Within r2SCAN+SOC, Ge2Si3C2 (R3m) (pressure: 2 GPa) is found to have a density of states within about 0.4 eV of the Fermi level of 0.131 states/eV per atom.
Ni2PdSn (I4/mmm) (cell parameters taken from Ni2AuSn) was studied in r2SCAN, where its density of states within about 0.4 eV of the Fermi level equals 0.773 states/eV per atom.
Within r2SCAN, HfZr3Ga4Sb4 (I4mm) is found to have a density of states within about 0.4 eV of the Fermi level of 0.602 states/eV per atom and a highest zone-centre vibration of the computed cell of 219.5 cm⁻¹.
When CrSb2 (Pnnm) is measured, the ordered moment is 1.94 μB (for Cr, by neutron diffraction). chromium diantimonide (I4/mcm) was studied in r2SCAN, where its density of states within about 0.4 eV of the Fermi level equals 0.583 states/eV per atom, its spin polarisation near the Fermi level equals 21.47 % and its largest spin moment on one atom equals 3.561 μB.
Within rVV10, TiRe3S6Te2 (P3m1) is found to have a density of states within about 0.4 eV of the Fermi level of 0.699 states/eV per atom, a spin polarisation near the Fermi level of 3.38 % and a largest spin moment on one atom of 0.121 μB.
Within PBEsol, La6As2Se3S (C2) is found to have a density of states within about 0.4 eV of the Fermi level of 0.483 states/eV per atom, a shear modulus (Hill average) of 40.80 GPa, a Young's modulus (Hill average) of 104.0 GPa, a Poisson's ratio (Hill average) of 0.275, a longitudinal speed of sound in a polycrystal of 4.542 km/s and a transverse speed of sound in a polycrystal of 2.532 km/s.
Within r2SCAN, Mg6Ga3Si2Ge (C2) (-2.4% equibiaxial strain in (001), other strain components zero) is found to have a density of states within about 0.4 eV of the Fermi level of 0.172 states/eV per atom, an energy relative to the unstrained cell of 12.57 meV/atom and a mean in-plane stress, positive in tension of -4.606 GPa.
Within optB88-vdW, MgYAgAu (I4/mmm) is found to have a density of states within about 0.4 eV of the Fermi level of 0.577 states/eV per atom.
Within HSE06+D3(BJ), Hf2SnPtSe8 (P2/m) (uniaxial ε_[100] = +2.4%, ε⊥ = 0) is found to have a density of states within about 0.4 eV of the Fermi level of 0.109 states/eV per atom, an energy relative to the unstrained cell of 4.130 meV/atom and a uniaxial stress, positive in tension of 2.307 GPa.
Within WC, Ni3PdIn8 (Pm-3m) (remark: doubtful) is found to have a density of states within about 0.4 eV of the Fermi level of 0.402 states/eV per atom.
SrRhCoAs2 (I-4m2) was studied in HSE06, where its density of states within about 0.4 eV of the Fermi level equals 0.340 states/eV per atom.
Pd2InF8 (C2/m) (under uniaxial strain of -0.5% in the [010] direction) was studied in HISS, where its density of states within about 0.4 eV of the Fermi level equals 0.106 states/eV per atom, its energy relative to the unstrained cell equals 0.154 meV/atom and its uniaxial stress, positive in tension equals -0.687 GPa.